First-principles data

r²SCAN predicts that CaSiSeO$_6$ [P312, no. 149] has a low-frequency dielectric constant of 9.
r²SCAN predicts that KRhS$_2$ [P-3m1, no. 164] has a lowest zone-centre optic mode frequency (negative when imaginary) of 106.5 1/cm, an average high-frequency dielectric constant of 8.506 and a polarization-averaged long-wavelength refractive index of 2.917.
HSE gives PbSi5 [C2/m] a S-wave velocity of the polycrystalline material of 3.566 km/s and a Debye temperature from elastic wave velocities of 414.6 K.
rVV10 predicts that ordered Hf$_{0.75}$Zr$_{0.25}$Cl$_2$ [R3m, no. 160] has an enthalpy of formation of -1.7 eV/atom.
HSE predicts that BaScAuTe$_3$ [Cmcm, no. 63] has a calculated lowest direct band-gap energy E$_{dir}$ of 1.153 eV.
LDA+U predicts that Sc$_2$ZnSnO$_6$ [R3, no. 146] has a lowest zone-centre optic mode frequency (negative when imaginary) of 130.9 1/cm, an average high-frequency dielectric constant of 4.670, a polarization-averaged long-wavelength refractive index of 2.161 and a birefringence n$_∥$ − n$_⊥$ relative to the optic axis of -0.060.
GGA-PBEsol predicts that HP-Bi$_2$O$_3$ ((0001) biaxial strain, ε = +0.8%) has an atomic volume of 16 Å³ per atom. In the lab, unstrained Bi2O3 (P-421c) shows a volume of 16.88 Å³/atom (diffraction).
LDA predicts that Pb$_2$HgSSe$_2$ [Imm2, no. 44] has an average DOS within approximately ±0.2 eV of the Fermi level of 0.179 states/eV per atom, a Voigt–Reuss–Hill shear modulus of 16.12 GPa, a modulus of elasticity (Hill average) of 44.68 GPa, a Hill-averaged Poisson ratio of 0.386, a longitudinal sound speed in the polycrystalline material of 3.095 km/s and a S-wave velocity of the polycrystalline material of 1.333 km/s.
r²SCAN predicts that PdNi$_2$AgIn$_2$ [Cmmm, no. 65] has an enthalpy of formation of -0.1 eV/atom.
HSE predicts that CsKSe [P4$_2$/mmc, no. 131] has a calculated lowest direct band-gap energy E$_{dir}$ of 2.615 eV.
MACE-MPA-0 (machine-learned potential) predicts that Bi2SO6 [Ccce] has a compression modulus of 131 GPa.
r²SCAN gives BaTl2As2 [R-3m] an atomic volume of 32 Å³ per atom.
GGA-PBEsol predicts that SrMg$_2$AsP [P-3m1, no. 164] (superlattice, 2/2 stacking) has a second-order elastic constant C$_{33}$ of 95.27 GPa, a second-order elastic constant C$_{44}$ of 45.07 GPa, a Hill-averaged Poisson ratio of 0.204, a longitudinal sound speed in the polycrystalline material of 5.627 km/s, a S-wave velocity of the polycrystalline material of 3.430 km/s and a Debye temperature from elastic wave velocities of 392.8 K.
GGA-PBEsol gives ScRuNiIn [F-43m, no. 216] a lowest zone-centre optic mode frequency (negative when imaginary) of 166.3 1/cm, a dimensionless electron–phonon coupling λ$_{el}$-ph of 0.110 and a conduction-electron mean free path at room temperature of 18.68 nm.
r²SCAN predicts that TaRuP [F-43m, no. 216] has a theoretical density of 10.55 g/cm3, a mean nearest-neighbour (NN) spacing of 2.520 Å, a unit-cell parameter a of 5.820 Å and a ⟨d$_{NN}$⟩ (P site, 4-fold coordination) of 2.520 Å.
r²SCAN gives Ta5Ni2 [I4/mmm] (on the lattice of Ta5Pd2) (remark: without LO-TO splitting) a top zone-centre optical mode of 188 1/cm.
HSE predicts that NbWCN [Amm2, no. 38] has an atomic volume of 11 Å³ per atom.
SevenNet-0+D3(BJ) (machine-learned potential) gives Be$_3$MgS$_3$Se [P3m1, no. 156] a Voigt–Reuss–Hill shear modulus of 32.19 GPa, a modulus of elasticity (Hill average) of 84.40 GPa, a second-order elastic constant C$_{11}$ of 119.2 GPa, a second-order elastic constant C$_{12}$ of 49.61 GPa, a second-order elastic constant C$_{13}$ of 44.83 GPa and a second-order elastic constant C$_{33}$ of 156.4 GPa.
r2SCAN+D3(BJ) gives chalcopyrite AgGaS$_2$ [I-42d, no. 122] (+1.5% uniaxial strain parallel to [001]) an atomic volume of 21 Å³ per atom. In experiments on unstrained AgGaS2 (I-42d), the volume is 21.30 Å³/atom (diffraction).
HSE predicts that FeB$_2$ [Pmmn, no. 59] has a lowest zone-centre optic mode frequency (negative when imaginary) of 242.9 1/cm.
r²SCAN gives Mg$_3$SeO$_2$ [Cmc2$_1$, no. 36] an enthalpy of formation of -2.4 eV/atom.
HSE gives Mg$_4$IrAuSn$_2$ [P-6m2, no. 187] an average DOS within approximately ±0.2 eV of the Fermi level of 0.200 states/eV per atom.
GGA-PBEsol predicts that K$_2$Ag$_2$ThS$_4$ [C2/m, no. 12] (+1.6% uniaxial deformation along [100], cell otherwise fixed) (remark: without LO-TO splitting) has a top zone-centre optical mode of 279 1/cm.
PBEsol+DMFT gives PtRuAl$_2$ [Fm-3m, no. 225] a maximum dynamically screened moment of a d shell in the paramagnetic state of 0.085 μB, a max. d-shell μ$_{inst}$ of 1.352 μB and a quasiparticle mass renormalization of 1.103.